First-principles data

- Nb₁₁Mo (010) (space group Cmmm), 20.8 Å film: DFT (r2SCAN) surface energy 2.25 J/m2
- MgIn4Ga4 (space group I4/mmm), neutral He interstitial, 27-atom cell: hybrid DFT (HSE06) (remark: doubtful) density of states within about 0.4 eV of the Fermi level 0.332 states/eV per atom
- BaMgSi (space group Pnma): DFT-PBEsol volume 26.9 Å³/atom [expt.: BaMgSi (P4/nmm): volume = 27.88 Å³/atom (diffraction)]
- Li2TlCl3 (space group Immm), (010) surface, 12.8 Å film: mBEEF electron affinity 2.85 eV
- Zr₂TiPdTe₈ (space group Pm), freestanding sheet, 2 layers: r²SCAN+rVV10 mean distance to the nearest neighbour 2.761 Å, height between the outermost atoms 10.38 Å, mean spacing of the layers 6.690 Å
- SrRh₂B₂ (010) (space group Fddd), 4.7 Å film: PBEsol+DMFT largest lasting moment of a d shell in the paramagnet 0.038 μB, largest instantaneous moment of a d shell 1.193 μB, mass enhancement of the quasiparticles 1.039
- AgCu₄Zn₈ (space group C2/m): DFT (r2SCAN) density of states within about 0.4 eV of the Fermi level 0.197 states/eV per atom
- Ba₄PdAu₃ (space group Pmm2): DFT-PBEsol volume 31.2 Å³/atom
- TiNb2Mo6 (space group P-1): DFT-PBEsol formation energy -0.10 eV/atom
- MnPdNi₆ (space group P-6m2): PBEsol+DMFT largest lasting moment of a d shell in the paramagnet 3.715 μB, largest instantaneous moment of a d shell 3.841 μB
- Sr₂RhNi₃Sb₄ (space group P-4m2), neutral vacant Ni site (4-fold site), 30-atom cell: DFT-PBEsol density of states within about 0.4 eV of the Fermi level 0.602 states/eV per atom
- Hf₂ZnSi, (010) surface slab, about 9 Å thick (on the ordered crystal's own axes): DFT-PBEsol lattice constant a 5.297 Å, lattice constant b 7.538 Å, mean distance to the nearest neighbour 2.561 Å, height between the outermost atoms 7.755 Å
- CoPd₂ (space group I4/mmm): DFT-PBEsol volume 13.3 Å³/atom
- MnS₆F₂ (space group C2/m): r²SCAN+rVV10 (remark: not the ground state) electron effective mass 0.89 m_e
- TaNb₃As₂P₂ (space group C2), neutral vacant As site (site 2 of 2), 32-atom cell, from the pure elements: DFT-PBEsol formation energy 4.12 eV
- Ba₂IrZnO₆ (space group Fm-3m), F at the O position, 1 in 18: DFT (r2SCAN) (remark: not the ground state) substitution energy -1.72 eV
- BiSF (space group P3m1), sheet, 1 layer: r²SCAN+D3(BJ) cleavage energy 0.41 J/m2
- Zn₂Ga₂N₂SO (space group Pm): DFT-PBEsol calculated band gap 0.26 eV
- Mg₇NiO₈ (space group P4/mmm), In at the Mg position (site 3 of 4), 1 in 28: EV93 net spin moment of the cell 7.001 μB, largest spin moment on one atom 1.458 μB
- Pt₃Al₂ (0001) (space group P6₃/mmc), 19.4 Å film: DFT-PBEsol density of states within about 0.2 eV of the Fermi level 0.284 states/eV per atom
- NaLiZnSe2 (space group C2/m), (110) surface, 3.8 Å film: HISS calculated band gap 3.89 eV
- SnGe₁₂Si₃ (space group Pm), B at the Ge position (site 9 of 12), 1 in 24: MACE-MPA-0 (machine-learned potential) substitution energy 1.20 eV
- Y₃AsS₂ (100) (space group Immm), 7.9 Å film: hybrid DFT (HSE06) calculated band gap 0.00 eV
- YAg8 (space group I4/mmm): DFT-PBEsol lowest optical phonon at the zone centre (negative if imaginary) 69.85 cm⁻¹
- W3Mo3Al2 (space group Pmm2), Si substituting for Al (site 1 of 2), 1 in 8: r²SCAN+SOC density of states within about 0.4 eV of the Fermi level 0.419 states/eV per atom
- CaCuSn (space group P4/nmm), Co substituting for Cu, 1 in 8: r²SCAN+rVV10 substitution energy 0.37 eV
- Rb₂KAt₃ (space group P-3m1), neutral vacant At site (next to 3 K and 3 Rb), 24-atom cell: DFT (LDA) (remark: doubtful) net spin moment of the cell 0.000 μB, largest spin moment on one atom 0.000 μB
- L12 TiPt₃, Mo at the Ti position, 1 in 8: r²SCAN-L (remark: doubtful: it includes the strain energy of another functional's geometry) substitution energy 3.05 eV
- TaNbMoMn (110) (space group F-43m), 8.8 Å film: DFT (r2SCAN) surface energy 2.89 J/m2
- Sc₃CuZn₃Si₂ (space group P31m), Sn at the Si position, 1 in 6: DFT-PBEsol density of states within about 0.4 eV of the Fermi level 0.326 states/eV per atom
- Sc₂ZrAlC (space group P4/mmm), B at the C position, 1 in 6: DFT (LDA) density of states within about 0.4 eV of the Fermi level 0.405 states/eV per atom
- FrCuO (100) (space group Cmcm), 12.2 Å film: DFT (r2SCAN) surface energy 0.22 J/m2